Sn4GeC3 (P-43m) was studied in PET-MAD-S 1.6 (machine-learned potential), where its average volume per atom equals 19 Å³ per atom.

Within DFT (PBE), Ba2SnTiO6 (barium tin titanium oxide) (P4/mmm, #123) is found to have an average volume per atom of 14 Å³ per atom.

Pt2PdNiGe4 (platinum palladium nickel germanide) (Pm, #6) was studied in DFT (PBE), where its average volume per atom equals 16 Å³ per atom.

Within DFT (PBEsol), MgCdZn2O4 (magnesium cadmium zinc oxide) (Cm, #8) is found to have an average volume per atom of 13 Å³ per atom.

intermetallic Nb3W2Mo (P3m1, #156) was studied in DFT (PBE), where its average volume per atom equals 17 Å³ per atom.

rock-salt mercuric telluride (Fm-3m, #225) was studied in WC, where its average volume per atom equals 27 Å³ per atom. In the lab, HgTe (F-43m) shows a volume of 34.01 Å³/atom (diffraction).

Sn5Ge (tin germanide) (F222, #22) (biaxial ε∥ = -1%, (001) plane) was studied in PET-OMAD-S (machine-learned potential), where its average volume per atom equals 25 Å³ per atom.

In2GaSe2S (Cm, #8) (biaxial ε∥ = +1.6%, (100) plane) was studied in PBE+D3(BJ), where its average volume per atom equals 27 Å³ per atom.